First-principles data

According to DFT (PBEsol), Sn3Si7 (space group R3m) (-2% biaxial strain in the (0001) plane) (remark: doubtful) has a density of states within about 0.2 eV of the Fermi level of 0.099 states/eV per atom.
At the r2SCAN+rVV10 level, Si₄C₃Ge (space group P3m1) shows a density of states within about 0.2 eV of the Fermi level of 0.193 states/eV per atom.
At the SCAN level, AlWMo (space group Imm2) (at 4 GPa) shows a density of states within about 0.2 eV of the Fermi level of 0.580 states/eV per atom and a mean Fermi velocity of 5.273 10⁵ m/s.
At the AM05 level, beryllium (space group P6₃/mmc) shows a density of states within about 0.2 eV of the Fermi level of 0.066 states/eV per atom.
At the DFT (r2SCAN) level, PbNbO₃ (space group Pm3̄m) (constrained to the PbTiO₃ lattice) shows a density of states within about 0.2 eV of the Fermi level of 0.359 states/eV per atom.
According to DFT (PBEsol), AgCuZn₂ (space group P4/mmm) (uniaxially strained by +4.5% along [110], zero transverse strain) has a density of states within about 0.2 eV of the Fermi level of 0.249 states/eV per atom, a mean Fermi velocity of 11.97 10⁵ m/s, an energy relative to the unstrained cell of 16.41 meV/atom and a uniaxial stress, positive in tension of 8.569 GPa.
At the DFT (PBE) level, Ca₃Zr₃Sn₂C₂ (space group P4̄m2) (ε_biax = +1% in the (100) plane) shows a density of states within about 0.2 eV of the Fermi level of 0.544 states/eV per atom, an energy relative to the unstrained cell of 2.485 meV/atom and a mean in-plane stress, positive in tension of 1.783 GPa.
According to DFT (PBEsol), ScNbH₂ (space group Pmmm) has a density of states within about 0.2 eV of the Fermi level of 0.460 states/eV per atom and a mean Fermi velocity of 3.229 10⁵ m/s.
At the revPBE+SOC level, bcc molybdenum shows a density of states within about 0.2 eV of the Fermi level of 0.618 states/eV per atom and a mean Fermi velocity of 7.985 10⁵ m/s.
At the DFT (PBEsol) level, Cu₃Sn (space group P6₃/mmc) shows a density of states within about 0.2 eV of the Fermi level of 0.257 states/eV per atom, a shear modulus (Hill average) of 46.85 GPa, a Young's modulus (Hill average) of 125.4 GPa, an energy relative to the Pmmn structure of -5.14 meV/atom, a Poisson's ratio (Hill average) of 0.339 and a longitudinal speed of sound in a polycrystal of 4.549 km/s. When Cu3Sn (Cmcm) is measured, the Young's modulus is 134.2 GPa (nanoindentation). When Cu3Sn (Pmmn) is measured, the shear modulus is 41.69 GPa (293 K, from Young's modulus and Poisson's ratio measured in compression). When Cu3Sn (phase not stated) is measured, the Poisson's ratio is 0.3 (296 K).
At the DFT (r2SCAN) level, CsCl-type MgPd (uniaxial strain ∥ [001]: +2%) shows a density of states within about 0.2 eV of the Fermi level of 0.393 states/eV per atom, a mean Fermi velocity of 6.486 10⁵ m/s and a uniaxial stress, positive in tension of -1.685 GPa.
According to PBE+D3(BJ), BiNbSe₄ (space group P2/m) (+4.5% (100) biaxial strain, out-of-plane dimension fixed) has a density of states within about 0.2 eV of the Fermi level of 0.216 states/eV per atom, an energy relative to the unstrained cell of 35.71 meV/atom and a mean in-plane stress, positive in tension of 4.777 GPa.
According to DFT-LDA, manganese arsenide (space group Pnma) (ε_biax = -1.5% in the (001) plane) has a density of states within about 0.2 eV of the Fermi level of 0.567 states/eV per atom, a spin polarisation near the Fermi level of -51.60 % and a largest spin moment on one atom of 1.546 μB. Experiment gives unstrained MnAs (NiAs type, P63/mmc) an ordered moment of 3.5 μB (powder, for Mn, 130 K, magnetic form factor extrapolated to zero scattering vector, neutron diffraction).
At the DFT (r2SCAN) level, Ti2NBr (space group P-6m2) (-1% biaxial strain in the (0001) plane) shows a density of states within about 0.2 eV of the Fermi level of 0.452 states/eV per atom and a mean Fermi velocity of 3.054 10⁵ m/s.
According to DFT (PBE), EuZn₂CSe (space group P3m1) (ε_biax = -2% in the (0001) plane) (remark: doubtful) has a density of states within about 0.2 eV of the Fermi level of 0.340 states/eV per atom and a spin polarisation near the Fermi level of 96.98 %.
According to LAK, NbW₆ (space group Fmmm) (uniaxial strain ∥ [100]: -2%) (remark: doubtful: the k-mesh, or the interpolation on it, may be too coarse) has a density of states within about 0.2 eV of the Fermi level of 0.358 states/eV per atom.
According to PBE+D3(BJ), Sn2S2SeTe (space group P3m1) has a density of states within about 0.2 eV of the Fermi level of 0.498 states/eV per atom.
At the vdW-DF level, Ag₅CoSn₂ (space group Pmm2) shows a density of states within about 0.2 eV of the Fermi level of 0.718 states/eV per atom.
At the DFT (PBEsol) level, In₂NSb (space group R3m) shows a density of states within about 0.2 eV of the Fermi level of 0.359 states/eV per atom and a mean Fermi velocity of 5.201 10⁵ m/s.
According to DFT (PBE), TiNbAl₆ (space group Cmmm) (uniaxial strain ∥ [100]: -1.5%) has a density of states within about 0.2 eV of the Fermi level of 0.310 states/eV per atom, an energy relative to the unstrained cell of 3.220 meV/atom and a uniaxial stress, positive in tension of -4.488 GPa.
According to optB88-vdW, Sr₂TiRuO₆ (space group P4/mmm) (ε_biax = +1.5% in the (001) plane) has a density of states within about 0.2 eV of the Fermi level of 0.366 states/eV per atom, an energy relative to the unstrained cell of 5.163 meV/atom and a mean in-plane stress, positive in tension of 4.832 GPa.
At the DFT (r2SCAN) level, TiVO₄ (space group Cmmm) (ε_biax = -2.4% in the (100) plane) shows a density of states within about 0.2 eV of the Fermi level of 0.411 states/eV per atom, a spin polarisation near the Fermi level of 100 % and a largest spin moment on one atom of 0.999 μB.
According to DFT (PBE), sudburyite (PdSb) (space group P63/mmc) (+4.5% biaxial strain in the (10-10) plane) has a density of states within about 0.2 eV of the Fermi level of 0.477 states/eV per atom, an energy relative to the unstrained cell of 27.23 meV/atom and a mean in-plane stress, positive in tension of 4.591 GPa.
At the DFT (PBE) level, Hf₂Zr₂CN₃ (space group P6̄m2) shows a density of states within about 0.2 eV of the Fermi level of 0.246 states/eV per atom.
At the rSCAN level, IrNiGe (space group P63/mmc) shows a density of states within about 0.2 eV of the Fermi level of 0.499 states/eV per atom.
At the DFT (PBEsol) level, MoAg₆ (space group Fm3̄m) (constrained to the MoHg₆ lattice) (remark: doubtful) shows a density of states within about 0.2 eV of the Fermi level of 0.449 states/eV per atom and a largest spin moment on one atom of 2.975 μB.
At the DFT-LDA level, VWS₃Se (space group P3m1) (constrained to the NbWS₃Se lattice) shows a density of states within about 0.2 eV of the Fermi level of 0.388 states/eV per atom, a spin polarisation near the Fermi level of -46.38 % and a largest spin moment on one atom of 0.732 μB.
According to DFT (PBE), vanadium(III) oxide (space group R3̄m) (under an applied pressure of 8 GPa) has a density of states within about 0.2 eV of the Fermi level of 0.332 states/eV per atom.
According to DFT (PBE), Mn₃Sn (space group P6₃/mmc) (ε_biax = -0.5% in the (0001) plane) (remark: doubtful) has a density of states within about 0.2 eV of the Fermi level of 0.764 states/eV per atom and a spin polarisation near the Fermi level of -5.65 %.
At the LAK level, TaWS4 (space group P-6m2) (on the lattice of TaWSe4) shows a density of states within about 0.2 eV of the Fermi level of 0.400 states/eV per atom.
According to WC, Cu₂F₃ (space group R3̄c) has a density of states within about 0.2 eV of the Fermi level of 0.919 states/eV per atom, a spin polarisation near the Fermi level of -99.06 % and a largest spin moment on one atom of 0.401 μB.
According to DFT (r2SCAN), V₂CSi (space group R3̄m) has a density of states within about 0.2 eV of the Fermi level of 0.911 states/eV per atom and a mean Fermi velocity of 2.921 10⁵ m/s.